Calculated properties

| crystal | symmetry | theory | remark | theoretical bandgap [eV] | lab value |
|---|---|---|---|---|---|
| Rb2 S2 Se1 Sn2 | C2/m, no. 12 | HSE06 | - | 0.9 | - |
| Cd3 Ce1 P3 | P6_3/mmc, no. 194 | HSE06 | - | 1.1 | band gap 0.75 eV (hexagonal ScAl3C3-type, powder, diffuse reflectance) |
| In3 Y2 Zn3 | Pmmm, no. 47 | r2SCAN | - | 0.0 | - |
| C10H2I2O2S2 | P2_1/c, no. 14 | HSE06 | - | 1.6 | - |
| scheelite-type CaMoO4 | - | GW (G₀W₀@r2SCAN) | - | 5.7 | band gap 3.79 eV (tetragonal scheelite, powder, UV-vis diffuse reflectance) |
| RaSc2F8 | C2/m | r2SCAN | - | 6.1 | - |
| beta-GaSe | P6_3/mmc, no. 194 | HSE06 | - | 1.9 | band gap 2.01 eV (295 K, photoluminescence peak) |
| Fe1 Pt5 | Amm2, no. 38 | r2SCAN | - | 0.0 | - |
| NiGe(BO3)2 | R-3 | HSE06 | - | 5.7 | - |
| As2 Ca2 Cd1 | Cmc2_1, no. 36 | HSE06 | - | 1.6 | band gap 1.0 eV (UV/vis absorption) |
| Cl5 Cs1 K4 | Immm, no. 71 | HSE06 | - | 6.3 | - |
| Br6 K1 Sr2 Tl1 | R3, no. 146 | HSE06 | - | 5.0 | - |
| Ge1 Ni1 O6 Pt1 | P-31c, no. 163 | HSE06 | - | 0.0 | - |
| Ge2 In6 O9 Pt1 | Fm-3m, no. 225 | GW (G₀W₀@r2SCAN) | - | 2.9 | - |
| C4H10Hg2O6P2 | P2_1/c, no. 14 | r2SCAN+rVV10 | - | 3.7 | - |
| LiTl2AgSe4 | I-4 | r2SCAN+rVV10 | - | 0.4 | - |
| CsMn3O6 | C2 | HSE06 | - | 2.5 | - |
| Cl2 Dy1 Er1 Ge1 | P3m1, no. 156 | HSE06 | 4f levels left out | 0.4 | - |
| Am1 Cl6 Na2 | P4_2/mnm, no. 136 | r2SCAN+rVV10 | - | 0.7 | - |
| B2 Co5 Ga1 Hf2 | P4/mbm, no. 127 | r2SCAN | - | 0.0 | - |
| Ba6AsSe2I3 | C2/m | HSE06 | - | 0.0 | - |
| C36H24N6O8S4Zn2 | P-1, no. 2 | HSE06 | - | 3.8 | - |
| Al1 Br2 Cu1 I2 | C2, no. 5 | HSE06 | - | 4.0 | - |
| Ca7 Mg1 Zn2 | I4/mmm, no. 139 | r2SCAN | - | 0.0 | - |
| C4H8Br2CdN8 | P2_1/c, no. 14 | HSE06 | - | 4.7 | - |
| In4 O12 Sn3 | P-1, no. 2 | GW (G₀W₀@r2SCAN) | - | 3.1 | In4 O12 Sn3 (alloy, R-3): optical gap 3.8 eV (film, UV absorption edge) |
| Ag1 O8 Rb1 Re2 | C2/m, no. 12 | HSE06 | - | 4.2 | - |
| Br8 Mn3 Pb1 | R-3m, no. 166 | HSE06 | - | 4.0 | - |
| C16H15ClN4O2 | P-1, no. 2 | HSE06 | - | 2.8 | - |
| F1 H6 N2 Tl1 | C2/c, no. 15 | HSE06 | - | 4.2 | - |
| SrBi3Ru4O14 | C2 | HSE06 | - | 0.0 | - |
| La5Mg4Zn4 | I4/m | r2SCAN | - | 0.0 | - |